DFT results

DFT (PBEsol) gives monoclinic Pb6S5 [C2/m] (biaxially strained by +1% in the (001) plane) (remark: without LO-TO splitting) a maximum zone-center phonon frequency (no LO-TO splitting) of 227 cm^-1.

hybrid DFT (HSE06) predicts that tetragonal CaAuNiGe2 [I-4m2] (remark: without LO-TO splitting) has a maximum zone-center phonon frequency (no LO-TO splitting) of 228 cm^-1.

HSE06+D3(BJ) predicts that ε-InSe [P-6m2] has a computed band-gap energy of 1.2 eV. In experiments on it, the band gap is 1.31 eV (4 K, near-band-edge photoluminescence peak).

hybrid DFT (HSE06) predicts that orthorhombic CoNiB [Fmmm] has a magnetic moment of 0.6 μB per atom.

DFT (PBEsol) predicts that monoclinic In2AlPAs2 [Cm] (remark: doubtful) has an ε∞ (isotropic average) of 11.83 and a directionally averaged long-wavelength refractive index of 3.439.

DFT (r2SCAN) predicts that NaAuZn2Sn [I4mm] has a near-Fermi-level density of states (DOS, window half-width ≈ 0.2 eV) of 0.425 states/eV per atom.

DFT (r2SCAN) predicts that orthorhombic Ba2Zn4Bi3P [C222] (biaxially strained by +3% in the (001) plane, cell otherwise fixed) has an average in-plane stress (tensile positive) of 2.939 GPa.

G0W0+BSE gives tetragonal SnFCl [P4/nmm] an index of refraction at 589 nm (excitons included) of 2.375.